Computed values

Pt3Se4 (#166)
functional: r²SCAN, from the Fermi surface
⟨ωp⟩ (r2SCAN): 4.00 eV

Sn4SbTe7 (#164)
functional: r²SCAN, from the Fermi surface
⟨ωp⟩ (r2SCAN): 2.86 eV

BiTe2 (P-3m1)
functional: r²SCAN, from the Fermi surface
⟨ωp⟩ (r2SCAN): 7.38 eV

SbTe4 (#166)
functional: r²SCAN, from the Fermi surface
⟨ωp⟩ (r2SCAN): 7.47 eV

Cu4Se3 (#166)
functional: r²SCAN, from the Fermi surface
⟨ωp⟩ (r2SCAN): 3.24 eV

SbTe2 (#164)
functional: r²SCAN, from the Fermi surface
⟨ωp⟩ (r2SCAN): 7.33 eV

In2Bi2Te5 (#164)
functional: r²SCAN, from the Fermi surface
⟨ωp⟩ (r2SCAN): 3.29 eV

InSn2As2 (R-3m)
functional: r²SCAN, from the Fermi surface
⟨ωp⟩ (r2SCAN): 5.10 eV

1T-PtTe2
functional: r²SCAN, from the Fermi surface
⟨ωp⟩ (r2SCAN): 4.29 eV
experiment: plasma energy 3.43 eV (in the basal plane, at 10 K, from infrared reflectivity, on a single crystal)

Ge2Sb2Te3 (R-3m)
functional: r²SCAN, from the Fermi surface
⟨ωp⟩ (r2SCAN): 5.53 eV

Y3Te4 (#166)
functional: r²SCAN, from the Fermi surface
⟨ωp⟩ (r2SCAN): 2.52 eV

Sn4Sb3 (#166)
functional: r²SCAN, from the Fermi surface
⟨ωp⟩ (r2SCAN): 5.59 eV